Q: What does HSE06 give for TaNbSb2O10 (space group Amm2)?
A: The B_0 is 87 GPa.

Task: estimate the HSE06 result for ordered Mo0.5W0.5O3 (space group #85).
Answer: mass density 5.665 g/cm³, avg. NN distance r_NN 1.789 Å, lattice constant a 5.193 Å, unit-cell edge length c 8.171 Å, mean separation ⟨d⟩ between tungsten and its 5 closest neighbors 1.853 Å and mean separation ⟨d⟩ between molybdenum and its 5 closest neighbors 1.842 Å

Task: estimate the r2SCAN result for MoSi2-type PdTi2.
Answer: E_f -0.47 eV atom⁻¹

Q: What does SevenNet-0 (machine-learned potential) give for NbW3 (space group #71) (under 4 GPa pressure) (remark: without LO-TO splitting)?
A: The highest Γ-point phonon frequency is 192 cm⁻¹.

Q: What does HSE06 give for ordered In0.5Ga0.5Bi (space group #122)?
A: The average DOS within approximately ±0.2 eV of the Fermi level is 0.025 states/eV per atom.

Task: estimate the r2SCAN+D3(BJ)-ATM result for AlN4Sc2Y (space group #166).
Answer: hole conductivity effective mass (directional harmonic mean) 0.419 m_e

Task: estimate the r2SCAN result for LaSi4Ti2 (space group #139).
Answer: mass density 4.793 g/cm³, avg. NN distance r_NN 2.607 Å, lattice constant a 6.582 Å, unit-cell edge length c 5.550 Å and average distance from the Si site to its 11 nearest neighbors 2.863 Å

Q: What does HISS give for LiPt2Ru (space group #123)?
A: The average DOS within approximately ±0.2 eV of the Fermi level is 0.550 states/eV per atom and the average electron speed at the Fermi level is 5.288 10⁵ m/s.

Q: What does PET-MAD-S 1.6 (machine-learned potential) give for N2WZr (space group #174)?
A: The atomic volume is 11.8 Å^3/atom.

Q: What does PBEsol give for Ag2HgGeS4 (space group I-42m) (remark: doubtful: two programs disagree under PBEsol)?
A: The average lattice thermal conductivity at 300 K is 0.710 W m-1 K-1, the lattice thermal conductivity perpendicular to the c axis at 300 K is 0.760 W m-1 K-1, the phonon thermal conductivity along the c-axis at 300 K is 0.610 W m-1 K-1 and the lattice thermal conductivity (κ_xx + κ_yy + κ_zz)/3 at 300 K with one isotope per element is 0.713 W m-1 K-1.

Q: What does r2SCANh give for ordered Sc0.75Al0.25N (space group #166) ((0001)-plane biaxial strain: +2%)?
A: The calculated band gap is 1.18 eV.

Task: estimate the TM result for InNbRu2 (space group #225) (in the HfRu2In lattice).
Answer: average DOS within approximately ±0.2 eV of the Fermi level 0.087 states/eV per atom

Q: What does PBEsol give for As2BaCoNi (space group #119) (in the BaCoNiP2 lattice)?
A: The total magnetic moment per atom is 0.17 μ_B/atom.

Task: estimate the r2SCAN result for γ-silicon nitride (remark: without LO-TO splitting).
Answer: highest Γ-point phonon frequency 981 cm⁻¹
Measurements on Si3N4 (P63/m) find a highest zone-centre phonon of 1047 cm⁻¹ (Raman).

Q: What does HSE06 give for Al2SeTe3Zn (space group #1) (-1.5% axial strain in the [001] direction)?
A: The calculated direct band gap is 2.518 eV.

Task: estimate the HSE06 result for Cu2Ga3La (space group #191).
Answer: lowest optical-branch frequency at the BZ center (negative for an imaginary mode) 82.64 cm⁻¹